{"compound": "Ga2PI", "space_group": "P3m1, trigonal", "method": "DFT (PBE)", "remark": "doubtful: it includes the strain energy of another functional's geometry", "formation energy per atom [eV/atom]": -0.17}
{"compound": "lutetium fluoride", "space_group": "P-3m1, trigonal", "system": "-2.4% uniaxial strain along [0001]", "method": "DFT (PBE)", "remark": "doubtful", "lowest q = 0 optical phonon frequency ν_opt (minus sign if imaginary) [cm-1]": 102.9}
{"compound": "AlW2Mo3", "space_group": "Pm, monoclinic", "system": "-1% biaxial strain in the (100) plane", "method": "DFT (PBEsol)", "cell volume per atom [Å³/atom]": 15.2}
{"compound": "LuN", "space_group": "Fm-3m", "method": "rev-vdW-DF2", "cell volume per atom [Å³/atom]": 13.2, "observed": "volume 13.53 Å³/atom (diffraction)"}
{"compound": "ordered FeS0.5Se0.5", "space_group": "P4/nmm, tetragonal", "system": "+3% biaxial strain in the (001) plane", "method": "rev-vdW-DF2", "remark": "doubtful", "cell volume per atom [Å³/atom]": 17.4}
{"compound": "cubic indium arsenide", "space_group": "F-43m, cubic", "system": "+3% biaxial strain in the (110) plane, other dimensions held", "method": "SevenNet-l3i5 (machine-learned potential)", "remark": "without LO-TO splitting", "highest optical phonon frequency at Γ [cm-1]": 191, "observed": "unstrained InAs (F-43m): highest zone-centre phonon 221.8 cm⁻¹ (polycrystal, 295 K, micro-Raman)"}
{"compound": "IrCoNi2Si4", "space_group": "Pm", "system": "-3% biaxial strain in the (001) plane", "method": "DFT (PBEsol)", "calculated E_gap [eV]": 0.00}
{"compound": "CaHgBi", "space_group": "F-43m, cubic", "system": "on the lattice of CaAuBi", "method": "DFT (PBEsol)", "DOS near E_F (about ±0.2 eV) [states/eV per atom]": 0.587, "Fermi velocity averaged over the Fermi surface [10⁵ m/s]": 5.792}
{"compound": "Co2NiCu", "space_group": "Cm, monoclinic", "method": "r2SCAN meta-GGA", "remark": "doubtful: it includes the strain energy of another functional's geometry", "formation energy per atom [eV/atom]": 0.14}
{"compound": "BiSb3SeTe5", "space_group": "Imm2", "system": "-0.75% biaxial strain in the (001) plane", "method": "DFT (PBEsol)", "DOS near E_F (about ±0.2 eV) [states/eV per atom]": 0.611, "E_strain [meV per atom]": 1.075, "mean in-plane stress (negative in compression) [GPa]": -0.522}
{"compound": "YScAlN3", "space_group": "P3m1", "system": "+0.5% biaxial strain in the (0001) plane", "method": "GW (G0W0@PBE)", "calculated E_gap [eV]": 1.06}
{"compound": "diamond cubic silicon", "method": "HSE06 hybrid DFT", "calculated lowest direct band-gap energy E_dir [eV]": 3.350, "observed": "smallest direct gap 3.48 eV"}
{"compound": "silicon carbide", "space_group": "P-6m2, hexagonal", "method": "LDA+SOC", "calculated lowest direct band-gap energy E_dir [eV]": 1.806, "observed": "SiC (3C, F-43m): smallest direct gap 6.0 eV (298 K)"}
{"compound": "V2MoO8", "system": "ultrathin sheet, +1% uniaxial strain along a shortest lattice vector, other dimensions held", "method": "r2SCAN meta-GGA", "conduction-band effective mass [m_e]": 0.97}
{"compound": "GaAlN2", "space_group": "R-3m", "system": "+2% biaxial strain in the (0001) plane", "method": "DFT-LDA", "cell volume per atom [Å³/atom]": 9.0}
{"compound": "BiSb3S6", "system": "ultrathin sheet, -0.8% biaxial strain in its plane", "method": "HSE06 hybrid DFT", "calculated lowest direct band-gap energy E_dir [eV]": 1.472}
{"compound": "BiIn3O6", "space_group": "R3, rhombohedral", "system": "+1% biaxial strain in the (11-20) plane", "method": "DFT (PBEsol)", "E_strain [meV per atom]": 1.400, "mean in-plane stress (negative in compression) [GPa]": 1.849}
{"compound": "In2AlP2Sb", "space_group": "P3m1, trigonal", "method": "DFT (PBEsol)", "cell volume per atom [Å³/atom]": 26.5}
{"compound": "ordered Cd0.75Zn0.25Br2", "system": "ultrathin sheet", "method": "DFT-LDA", "CBM depth below vacuum [eV]": 3.88}
{"compound": "SrBi2O6", "space_group": "P-31m, trigonal", "system": "+3% uniaxial strain along [0001], other dimensions held", "method": "BLYP", "calculated lowest direct band-gap energy E_dir [eV]": 0.746}
{"compound": "ordered Ba0.5Ca0.5Si2", "space_group": "P2/m, monoclinic", "method": "WC", "DOS near E_F (about ±0.2 eV) [states/eV per atom]": 0.218}
{"compound": "MoSSe", "space_group": "P3m1, trigonal", "method": "PBE+D3(BJ)", "density ρ [g/cm3]": 6.210, "average distance from each atom to its closest neighbor [Å]": 2.454, "a-axis lattice constant [Å]": 3.211, "unit-cell edge length c [Å]": 24.79, "average distance from the Mo site to its 6 nearest neighbors [Å]": 2.464, "observed": "MoSSe (P3m1): a = 3.25 Å (film, 1 layer, 13 K, STM height profile)"}
{"compound": "Pt2Cu3", "space_group": "R-3m", "method": "MEAM (force field)", "lowest q = 0 optical phonon frequency ν_opt (minus sign if imaginary) [cm-1]": 55.33}
{"compound": "ordered MnSe0.25Te0.75", "space_group": "Pmm2, orthorhombic", "system": "+1.8% shear strain between [100] and [001]", "method": "rev-vdW-DF2", "average distance from each atom to its closest neighbor [Å]": 2.584, "shortest Te nearest-neighbour distance [Å]": 2.649, "maximum distance from Te to its first-shell neighbors [Å]": 2.658}